Calculated properties

According to r²SCAN, InCu3PtTm (space group P6_3/mmc) has an average volume per atom of 16.6 Å³ per atom.
According to r²SCAN, CrNiLiF6 (space group P4_2nm) has a ΔHf of -2.86 eV atom⁻¹.
At the r2SCAN+rVV10 level, CuY2AgTe4 (space group P3m1) shows a net magnetization of 0.00 μB per atom.
At the r²SCAN level, PuCrS3 (space group Pnma) shows a theoretical density of 6.97 g/cm³, a formation energy with respect to competing phases of 4 meV atom⁻¹ and an E_coh per atom of 4.72 eV atom⁻¹.
At the LAK level, AlMgKP2 (space group C2/m) shows a theoretical energy band gap of 1.67 eV.
At the PBEsol+DMFT at 600 K, paramagnetic level, Rh2Sr3O7 (space group I4/mmm) (double counting: following, kelvin: 600) shows a charge gap of the paramagnetic DMFT solution of 0.0 eV, a m*/m_DFT from DMFT of 1.6, a Sommerfeld coefficient γ per formula unit from DMFT of 40.9 mJ/(mol K²), a maximum persistent local magnetic moment along one axis in the paramagnetic state (DMFT) of 0.5 μ_B and a maximum DMFT instantaneous local moment √⟨m_z²⟩ of 1.38 μ_B.
At the r2SCAN+rVV10 level, TlSbSe2 (space group P2_1/c) shows an average volume per atom of 30.3 Å³ per atom. When TlSbSe2 (Cmmm) is measured, the volume is 28.21 Å³/atom (diffraction).
At the r²SCAN level, NbTiB4 (space group P6/mmm) shows an average volume per atom of 8.9 Å³ per atom.
At the r2SCAN+U level, BiNiO3 (bismuth nickelate) (space group R3c) shows a ΔHf of -1.14 eV atom⁻¹.
At the PBEsol+DMFT at 600 K with a fixed double counting level, Ni2BaGe (space group Pmmn) (double counting: fixed, kelvin: 600) shows a minimum of the magnetic-ion character at the VBM and at the CBM (DMFT, 0 if gapless or if the gap is set by a wide band) of 0.0 %.
According to r²SCAN, UMg2N2 (space group P-3m1) has a ΔHf of -0.77 eV atom⁻¹.
At the r²SCAN level, LiMoF4 (space group Cmmm) shows a largest atom-resolved magnetic moment of 1.68 μ_B and a spontaneous magnetization of 0.49 T.
According to GGA-PBE, GaCoZr (space group Pnma) has an average volume per atom of 15.7 Å³ per atom.
According to r²SCAN, Mo9Ba4S22 (space group P-1) has a ΔHf of -1.26 eV atom⁻¹.
At the r2SCAN+U level, Ti2KF7 (space group Fmmm) shows a net magnetization of 0.00 μB per atom.
According to r²SCAN, Nb2OsK3O9 (space group P-3m1) has a net magnetization of 0.00 μB per atom.
At the GGA-PBE level, NaOH (space group R-3) shows a theoretical energy band gap of 2.74 eV.
According to r2SCAN+rVV10, CoNa2O3 (space group Cmc2_1) has a ΔHf of -1.47 eV atom⁻¹.
At the r²SCAN level, post-perovskite calcium ruthenium trioxide shows a net magnetization of 0.00 μB per atom.
According to GGA-PBE, IrFe3 (space group P6_3/mmc) has a net magnetization of 0.00 μB per atom.
At the r2SCAN+rVV10 level, Ta2CaRb2O7 (space group I4/mmm) shows a ΔHf of -3.00 eV atom⁻¹.
According to HSE, GaKGe (space group P6_3/mmc) has a theoretical energy band gap of 0.68 eV.
According to GGA-PBE, RhTa2B2 (space group P4/mbm) (non-spin-polarized) has a theoretical density of 13.51 g/cm³, an E_coh per atom of 7.57 eV atom⁻¹ and a N(EF) of 0.57 per eV per atom.
At the GGA-PBEsol level, β-Ag2Te (space group P21/c) shows an average volume per atom of 22.9 Å³ per atom. Experimentally, it has a volume of 22.56 Å³/atom (297 K, diffraction).
At the r²SCAN level, CuAuC2N2 (space group Immm) shows an average volume per atom of 16.0 Å³ per atom.
At the HSE06+D3 level, Ti2Zn (space group R-3m) (no spin) shows an average volume per atom of 15.6 Å³ per atom.
According to r²SCAN, Mn3CrLi5As4 (space group Cm) has a ΔHf of -0.64 eV atom⁻¹.
At the r2SCANh level, KTaTeO6 (space group P-4m2) (no spin) shows a theoretical energy band gap of 2.87 eV.
At the r²SCAN level, RhY4LiSi4 (space group P2_1/m) shows a minimum plasma frequency over all directions of 0.98 eV, a max. eigenvalue of the ωp tensor of 1.93 eV, a root-mean-square Fermi speed ⟨v_F²⟩^(1/2) of 2.20 10⁵ m/s, a ρλ of 59.6 10⁻¹⁶ Ω m², a ρ × λ (best axis) of 32.7 10⁻¹⁶ Ω m² and a product of bulk resistivity and mean free path along the least favourable axis of 110.5 10⁻¹⁶ Ω m².
According to r2SCAN+rVV10, CuLiRb2Cl6 (space group P-3m1) has a ΔHf of -1.64 eV atom⁻¹.
At the r2SCAN+rVV10 level, Ni3MnSb2 (space group R-3m) shows a net magnetization of 0.68 μB per atom.
According to HSE, NaBC2O6 (space group P-4m2) has an average volume per atom of 11.3 Å³ per atom.